Simulation summary

[DFT (r2SCAN)] intermetallic Ag3In in No. 164, +2.4% (0001) biaxial strain, out-of-plane dimension fixed: lowest optical phonon at the zone centre (negative if imaginary) = 43.15 cm⁻¹
[SevenNet-0 (machine-learned potential)] NiAs-type manganese arsenide: formation energy = -0.24 eV per atom; vs measured: formation enthalpy -57.7 kJ/mol (NiAs type, 298 K)
[PBE+U] barium manganese palladium oxide (Ba2Mn3Pd7O14) in No. 12: formation energy = -1.47 eV per atom
[GFN1-xTB (tight binding)] wurtzite indium(III) nitride, (0001)-plane biaxial strain: +1.2%: lowest optical phonon at the zone centre (negative if imaginary) = 67.51 cm⁻¹
[MACE-MPA-0 (machine-learned potential)] ordered Hf0.25Zr0.75Se2 in No. 215, at 1 GPa: volume = 24.0 Å³ per atom
[DFT (r2SCAN)] TiTaN2 in P-3m1: volume = 10.3 Å³ per atom
[PBEsol+SOC] TiGePTe2, freestanding sheet, under an in-plane biaxial strain of -1% (remark: doubtful): work function = 4.86 eV
[DFT-PBEsol] ordered In1.5Al0.5O3 in No. 146, [1-100] axis strained uniaxially by -0.75%: calculated band gap = 1.73 eV
[PBE+D3(BJ)] TiAsCl in No. 156, (0001)-plane biaxial strain: -1% (remark: without LO-TO splitting): highest zone-center phonon = 322 cm⁻¹
[DFT-PBEsol] Li2PBiO6 in R3: electron effective mass = 0.54 electron masses
[HSE06@PBE] ZrSSe, sheet (remark: doubtful): ionization energy = 6.29 eV
[DFT (r2SCAN)] rubidium vanadium chromium fluoride (Rb2VCrF8) in No. 13: magnetic moment = 0.42 μB per atom
[DFT-PBEsol] scandium gallium oxide (ScGaO3) in No. 161: volume = 10.6 Å³ per atom
[optB86b-vdW] lanthanum yttrium aluminum oxide (LaYAl2O6) in No. 121, (001)-plane biaxial strain: -3%: electron effective mass = 0.65 electron masses
[r2SCAN+rVV10] ZnAl2O4 spinel in Fd-3m: calculated band gap = 4.90 eV
[DFT-PBE] Ga7P6As in No. 44, [100] axis strained uniaxially by +2%: hole mass (harmonic mean over directions) = 0.174 m_e, energy relative to the unstrained cell = 3.139 meV/atom, uniaxial stress, positive in tension = 2.424 GPa
[DFT-PBE] GeAl2HfO6 in No. 123: electron effective mass = 0.43 electron masses
[PBE+U] V4AgO10 in Cm: lattice constant a = 11.96 Å, lattice constant b = 3.692 Å, lattice constant c = 9.046 Å, β of the conventional cell = 93.20 °
[WC] K4ZnBi2 in C2221: formation energy = -0.37 eV per atom
[DFT-PBEsol] hafnium zirconium niobium oxide (HfZr2NbO8) in No. 115, at 4 GPa: change in volume = -1.894 %
[DFT-PBEsol] SnSeO4 in No. 62: transverse speed of sound in a polycrystal = 1.535 km/s, elastic Debye temperature = 204.4 K
[HSE06@PBE] AlB7N8 in No. 187, at 6 GPa: calculated smallest direct gap = 3.499 eV
[DFT (LDA)] nevskite (bismuth monoselenide): volume = 28.2 Å³ per atom; vs measured: BiSe (Fm-3m): volume 26.87 Å³/atom (diffraction)
[PET-MAD-S 1.6 (machine-learned potential)] rock salt scandium antimonide: formation energy = -1.13 eV per atom; vs measured: formation enthalpy -224 kJ/mol (298 K, direct synthesis calorimetry)
[DFT-PBEsol] CuAlCr4S8 in F-43m, at 4 GPa: calculated band gap = 0.00 eV
[HSE06@PBE] ordered W0.75Mo0.25Te2 in No. 187, [11-20] axis strained uniaxially by +1.2%: calculated smallest direct gap = 1.392 eV
[DFT-PBEsol] rubidium potassium rhodium fluoride (RbKRhF6) in No. 216, [001] axis strained uniaxially by +1.5%: density = 3.805 g/cm³, mean distance to the nearest neighbour = 2.157 Å, shortest distance from Rb to its first shell of neighbours = 2.963 Å, longest distance from Rb to its first shell of neighbours = 2.990 Å
[DFT-PBEsol] ordered Ga0.5Al0.5As in No. 10: density = 4.372 g/cm³, mean distance to the nearest neighbour = 2.467 Å, lattice constant a = 6.953 Å, lattice constant b = 4.018 Å, lattice constant c = 7.094 Å, β of the conventional cell = 109.1 °
[DFT (LDA)] cadmium zinc oxide (CdZn5O6) in No. 8, (100)-plane biaxial strain: -1.2%: lattice constant a = 17.08 Å, lattice constant b = 3.186 Å, lattice constant c = 5.558 Å, density = 6.217 g/cm³, mean distance to the nearest neighbour = 1.953 Å, shortest distance from O to its first shell of neighbours = 1.911 Å
[GFN1-xTB (tight binding)] SnSi7 in R3, at 3 GPa: lowest optical phonon at the zone centre (negative if imaginary) = 60.30 cm⁻¹
[DFT-PBE] SiGe in P63/mmc: density of states within about 0.2 eV of the Fermi level = 0.371 states/eV per atom, shear modulus (Hill average) = 26.58 GPa, Young's modulus (Hill average) = 71.05 GPa, energy relative to the P3m1 structure = 315.0 meV/atom
[PET-OMAD-S (machine-learned potential)] Ba10N5ClBr4 in R-3m, +2.25% uniaxial strain along [11-20]: volume = 28.4 Å³ per atom